Simulation summary

Compound; Space group; System; Method; Remark; Result; expt.
RuNi; R3̄m; -; DFT-PBEsol; -; "density of states within about 0.2 eV of the Fermi energy 1.484 states/eV per atom; mean carrier speed at the Fermi energy 3.086 10⁵ m/s; Drude plasma energy ħω_p averaged over directions 6.505 eV; Drude ħω_p (ab-plane component) 6.990 eV; Drude plasma energy ħω_p along the c axis 5.405 eV; direction-averaged ρλ 4.711 10⁻¹⁶ Ω m²"; -
Ga₃AlAs₄; P3m1; +1.5% (0001) biaxial strain, out-of-plane dimension fixed; SevenNet-0 (machine-learned potential); -; "E(ε) − E(0) 4.575 meV atom⁻¹; avg. in-plane stress (+ = tension) 1.978 GPa"; -
ZrTaSiGe; Pmm2; -; DFT-PBE; -; density of states within about 0.2 eV of the Fermi energy 0.448 states/eV per atom; -
Y₃ScIn₄Al₄N₁₂; P3m1; -; PET-MAD-S 1.6 (machine-learned potential); -; formation energy from the elements -1.01 eV/atom; -
NbWC; P4/nmm; -; MACE-MPA-0 (machine-learned potential); -; "elastic modulus C44 112.8 GPa; VRH Poisson's ratio 0.311; longitudinal sound velocity vl (polycrystalline) 6.309 km s⁻¹; polycrystalline shear wave velocity 3.306 km s⁻¹; θD from the mean sound velocity 464.9 K"; -
SnSi₃C₂Ge₂; Pmm2; biaxial ε∥ = -1.2%, (100) plane; PET-MAD-S 1.6 (machine-learned potential); doubtful: it relaxed to a cell whose proportions differ from the given one's by over 8%; "E(ε) − E(0) 3.438 meV atom⁻¹; avg. in-plane stress (+ = tension) -2.587 GPa"; -
rhombohedral LaGaO3; R-3c; +2.4% biaxial strain in the (0001) plane; PET-OMAD-S+D3(BJ) (machine-learned potential); -; volume per atom 12.0 Å³ per atom; unstrained LaGaO3 (R-3c): volume 11.91 Å³/atom (diffraction)
LaGeNO2; Pmma; -; MACE-MPA-0 (machine-learned potential); without LO-TO splitting; maximum zone-center phonon frequency (no LO-TO splitting) 864 cm⁻¹; -